[HSE06] monoclinic ferric arsenate: volume = 12.7 Å³ per atom [experiment: volume 12.36 Å³/atom (diffraction)]
[the study of a defect (r2SCAN, against HSE06's band edges, with one trapped carrier's self-interaction removed)] monoclinic Sn₃GeO₅ [P2₁], zinc-for-germanium substitution: defect's formation energy in mid-gap, under the growth that favours it = 0.09 eV
[r2SCAN] tetragonal La₂Ni₄GaSi₃ [P4mm]: net magnetic moment = 0.00 μB per atom
[r2SCAN] monoclinic La₄Mg₃Rh₂ [P2/m]: net magnetic moment = 0.00 μB per atom
[r2SCAN] ScPt2In7 [I4/mmm]: net magnetic moment = 0.00 μB per atom
[r2SCAN+rVV10] monoclinic ZnAu₂F₈ [P2₁/c]: formation energy = -1.59 eV per atom
[r2SCAN] cubic Sc₃ZnN [Pm-3m]: shear modulus = 92 GPa, Young's modulus = 217 GPa
[HSE06] Cs4(TeO4)(SeO4) [P3m1], no spin: calculated band gap = 4.99 eV
[r2SCAN] cubic RaRuO₃ [Pm-3m]: density = 9.22 g/cm³, energy above competing phases = 83 meV/atom, cohesive energy = 5.16 eV/atom, states at Fermi level = 0.26 per eV per atom
[r2SCAN] trigonal BaSnTeO₆(2-1-12) surface [P312]: surface energy = 0.92 J/m²
[r2SCAN+rVV10] K2CdSnO4 [P2/c]: bulk modulus = 100 GPa
[r2SCAN+rVV10] orthorhombic Sr₃CuAu₂ [Pnma]: density = 6.96 g/cm³, energy above competing phases = 11 meV/atom, cohesive energy = 3.47 eV/atom, states at Fermi level = 0.43 per eV per atom
[DD-r2SCANH with spin-orbit coupling] cubic Sr₂OsH₆ [Fm-3m]: calculated band gap = 4.39 eV
[r2SCAN] hexagonal V₂IrC [P6₃/mmc]: density = 11.16 g/cm³, energy above competing phases = 10 meV/atom, cohesive energy = 6.64 eV/atom, states at Fermi level = 0.62 per eV per atom
[r2SCANh] monoclinic Ag₈BiGa₇O₁₆ [C2/m]: formation energy = -1.30 eV per atom
[r2SCAN+rVV10] rhombohedral Rh₃TlPbS₂ [R-3m]: formation energy = -0.45 eV per atom
[r2SCAN, averaged at 300 K, over all directions] calcite-type gallium borate [R-3c]: mean hole mass = 2.40 mₑ
[the study of adsorption in HSE06 (starting from r2SCAN's structures)] hexagonal Pm₃Au₅(11-21) surface [P-62m]: adsorption energy of H by HSE06 = -0.473 eV, adsorption energy of CO by HSE06 = -1.48 eV, adsorption energy of H less that of CO by HSE06 = 1.01 eV
[PBEsol] Y2ScS3 [P-3m1]: formation energy = -2.09 eV per atom
[r2SCAN+rVV10] tetragonal ordered Mg₀.₂₅Cd₀.₂₅Zn₀.₅S [I-42m]: volume = 21.4 Å³ per atom
[evGW0] Bi14MoO24 [P1]: calculated band gap = 4.23 eV
[r2SCAN+U] cubic Sr₁₅PbCo₈Nb₈O₄₈ [F-43m]: density = 6.19 g/cm³, energy above competing phases = 9 meV/atom
[r2SCAN] orthorhombic TiTa₄W₃ [Pmmm]: elongation of the equilibrium shape = 1, flatness of the equilibrium shape = 1.017, mean surface energy of the equilibrium shape = 2.89 J/m², formation energy of a 5 nm particle = 0.329 eV per atom, sphericity of the equilibrium shape = 0.94
[optB86b-vdW] ilmenite-type sodium bismuthate: calculated least direct gap = 1.30 eV